First-principles data

BaTiSe3 (barium titanium selenide) in Pm-3m, No. 221 by TM → atomic volume 25.4 Å3/atom
CrSCl (chromium sulfide chloride) in P3m1, No. 156, at 2 GPa by rev-vdW-DF2+SOC → magnetic moment 1.00 μB/atom
PdTe5 in C2/m, No. 12, +2% biaxial strain in the (001) plane by DFT-HSE06 → calculated electronic band gap 0.00 eV
Cu in Im-3m by optB88-vdW → atomic volume 11.9 Å3/atom [measured: Cu (Fm-3m): volume 11.49 Å³/atom (180 K, diffraction)]
MoNb2Ru in P4/mmm, No. 123 by DFT (LDA) → electronic DOS in a window of about ±0.2 eV centered on the Fermi energy 0.506 states/eV per atom, Fermi velocity averaged over the Fermi surface 3.735 10⁵ m/s
Zn2Pb2GeO8 in C2/m by DFT-r2SCAN (remark: doubtful) → directionally averaged hole effective mass (harmonic mean) 3.199 m_e
Cs2AgBiBr6 (cesium silver bismuth bromide) in Fm-3m, No. 225 by DFT-PBEsol → a 11.19 angstrom, ρ_calc 5.038 g/cm^3, mean nearest-neighbour distance 3.002 angstrom, minimum first-shell coordination distance d_min of Cs 3.956 angstrom, longest Cs–X distance (X = first-shell neighbor) 3.956 angstrom [measured: a = 11.25 Å (cubic double perovskite, powder X-ray diffraction)]
Zn6SSeTe4 in Cm by Stillinger-Weber (force field) → isotropic shear modulus μ (Hill approximation) 16.00 GPa, modulus of elasticity (Hill average) 42.68 GPa, isotropic Poisson ratio (VRH) 0.334, polycrystalline longitudinal sound velocity 3.648 km s⁻¹, S-wave velocity of the polycrystalline material 1.821 km s⁻¹, Debye temperature from elastic constants 197.8 K
Fe2SnU2 in P4/mbm, No. 127 by DFT-PBEsol → atomic volume 17.1 Å3/atom [measured: volume 18.34 Å³/atom (diffraction)]
NaSSeY in R3m, No. 160 by optB88-vdW → calculated electronic band gap 1.98 eV
CCuNO in P63mc, No. 186 by SevenNet-0 (machine-learned potential) (remark: without LO-TO splitting) → ω_max(Γ) 2322 cm^-1
AlB2-type hafnium diboride by PET-OMAD-S (machine-learned potential) → atomic volume 9.8 Å3/atom [measured: volume 9.90 Å³/atom (diffraction)]